compound, space group, case, theory, result, experiment
NiCs3F5, P4/mbm, -, PBE+U, unit cell dimension a 7.960 Å; length of lattice vector c 6.737 Å, -
Al2AgCo, P4/mmm, -, DFT (PBEsol), unit cell dimension a 2.855 Å; length of lattice vector c 6.684 Å; density ρ 6.731 g/cm^3; average nearest-neighbor distance 2.540 Å; shortest Ag–X distance (X in the first shell) 2.808 Å; longest Ag–neighbour distance in the first coordination sphere 2.855 Å, -
SnTiSi2O8, Immm, -, DFT (PBE), unit cell dimension a 5.767 Å; lattice parameter b 6.332 Å; length of lattice vector c 6.436 Å; density ρ 4.956 g/cm^3; average nearest-neighbor distance 1.848 Å, -
four-layer hexagonal barium ruthenate, -, (0001) plane strained biaxially by +1.5%, DFT (PBEsol), unit cell dimension a 5.789 Å; length of lattice vector c 9.371 Å; density ρ 6.995 g/cm^3; average nearest-neighbor distance 2.171 Å; shortest O–X distance (X in the first shell) 1.992 Å; longest O–neighbour distance in the first coordination sphere 1.994 Å, "unstrained BaRuO3 (4-layer polytype, P63/mmc): a = 5.729, c = 9.5 Å (single crystal, single-crystal X-ray diffraction)"
HgCs2GeCl6, Amm2, +1.5% uniaxial deformation along [001], DFT (PBEsol), unit cell dimension a 10.43 Å; lattice parameter b 7.439 Å; length of lattice vector c 7.616 Å; density ρ 4.225 g/cm^3; average nearest-neighbor distance 2.763 Å; shortest Cl–X distance (X in the first shell) 2.385 Å, -
MoCaSr2O6, Fm-3m, pressurized to 3 GPa, DFT (PBE), unit cell dimension a 8.257 Å; density ρ 4.806 g/cm^3; average nearest-neighbor distance 2.146 Å; shortest O–X distance (X in the first shell) 1.914 Å; longest O–neighbour distance in the first coordination sphere 1.914 Å; volume strain ε_V -2.428 %, -
PtSSe, -, sheet, DFT (PBEsol), unit cell dimension a 3.616 Å; average nearest-neighbor distance 2.428 Å; distance between the outermost atomic planes 2.524 Å, -
K3Cl2Br, Immm, -, DFT (PBE), unit cell dimension a 4.583 Å; lattice parameter b 6.507 Å; length of lattice vector c 13.78 Å; density ρ 2.167 g/cm^3; average nearest-neighbor distance 3.200 Å, -
lithium zinc antimonide, P6_3mc, +2.4% uniaxial deformation along [010], DFT-LDA, unit cell dimension a 4.396 Å; length of lattice vector c 6.984 Å; density ρ 5.611 g/cm^3; average nearest-neighbor distance 2.675 Å; shortest Sb–X distance (X in the first shell) 2.638 Å; longest Sb–neighbour distance in the first coordination sphere 3.276 Å, "unstrained LiZnSb (GaGeLi type, P63mc): density 5.222 g/cm³; unstrained LiZnSb (P63mc): a = 4.42 Å"
ZnMg2PAs, P3m1, -, DFT (PBE), unit cell dimension a 4.117 Å; length of lattice vector c 6.654 Å; density ρ 3.738 g/cm^3; average nearest-neighbor distance 2.591 Å, -
TiSO5, Pnma, -1.6% biaxial strain in the (100) plane, DFT (PBE), unit cell dimension a 11.32 Å; lattice parameter b 5.219 Å; length of lattice vector c 6.543 Å; density ρ 2.747 g/cm^3; average nearest-neighbor distance 1.564 Å; shortest S–X distance (X in the first shell) 1.468 Å, "TiSO5 (Pnma): a = 10.953, b = 5.152, c = 6.426 Å (298 K, diffraction, on the paper's own axes); unstrained TiSO5 (orthorhombic, Pmn21): density 2.96 g/cm³"
B2TaNbO8, I-4m2, -1% uniaxial deformation along [110], DFT-LDA, unit cell dimension a 6.160 Å; length of lattice vector c 5.465 Å; density ρ 6.783 g/cm^3; average nearest-neighbor distance 1.553 Å; shortest O–X distance (X in the first shell) 1.459 Å; longest O–neighbour distance in the first coordination sphere 1.461 Å, -